| formula | space group | system | functional | calculated bandgap [eV] | expt. |
|---|---|---|---|---|---|
| α-AgGaO2 | R-3m | +1.5% uniaxial strain along [1-100] | DFT-HSE06 | 2.0 | unstrained AgGaO2 (R-3m): optical gap 2.4 eV (powder, optical onset) |
| CaCdSn2O6 | Imm2 | on the lattice of CaMgSn2O6 | HSEsol+SOC | 3.4 | - |
| Ti₂GaN | R3m, No. 160 | - | DFT-HSE06 | 0.0 | - |
| Cd₂Hg₄STe₅ | P3m1, No. 156 | +0.5% uniaxial strain along [1-100] | DFT (LDA) | 0.0 | - |
| Pt9MgAl2 | P-3m1 | - | DFT-r2SCAN | 0.0 | - |
| hexagonal hafnium diboride | - | - | PBEsol+SOC | 0.0 | band gap 0 eV (a metal, no gap) |
| SrCa₂Zn | P4mm, No. 99 | - | DFT-HSE06 | 0.0 | - |
| Ag₂AuGaF₆ | C2/m, No. 12 | - | MGGAC | 1.7 | - |
| ordered Sn₀.₆Si₀.₃Ge₀.₁ | R3m, No. 160 | - | PBE0 | 0.8 | - |
| Sr₂CN₂ClBr | Cm, No. 8 | - | DFT-HSE06 | 5.3 | - |
| Ca₄LaB₃O₁₀ | Cm, No. 8 | at 5 GPa | GW (G0W0 from HSE06) | 7.2 | - |
| Na₃Hg₂In₃Te₈ | P4̄, No. 81 | - | GW (G0W0 from HSE06) | 1.6 | - |
| copper antimony ditelluride | Pnma, No. 62 | - | vdW-DF2 | 0.3 | - |
| Mg₂ZnO₃ | P4/nmm, No. 129 | +3% uniaxial strain along [100], other dimensions held | ωB97X | 9.0 | - |
| TaAu5 | C2/m | +3% biaxial strain in the (001) plane, other dimensions held | r2SCAN+D3(BJ)-ATM | 0.0 | - |
| Cs₂K₂Cd₄AsP₃ | Cm, No. 8 | - | CAM-B3LYP | 3.1 | - |
| RbNaPH | P3m1, No. 156 | on the lattice of KNaPH | DD-r2SCANH | 2.8 | - |
| Zn₄AsPN₆ | Cm, No. 8 | +2% biaxial strain in the (010) plane | DFT-HSE06 | 3.2 | - |
| Mg₂CdZn₂S₅ | I4̄m2, No. 119 | - | DFT-PBEsol | 2.2 | - |
| tetraarsenic triselenide | Pnma, No. 62 | - | HSE06+D3(BJ) | 1.7 | - |
| TiPt₆Pd | P4/mmm, No. 123 | at 10 GPa | DFT (LDA) | 0.0 | - |
| tin carbide | P3m1, No. 156 | +2.4% biaxial strain in the (0001) plane | DFT-HSE06 | 1.3 | - |
| RbLiMgTe2 | I-4m2 | - | DFT-HSE06 | 3.1 | - |
| Zn₂MoWS₈ | P2, No. 3 | - | DFT-HSE06 | 0.0 | - |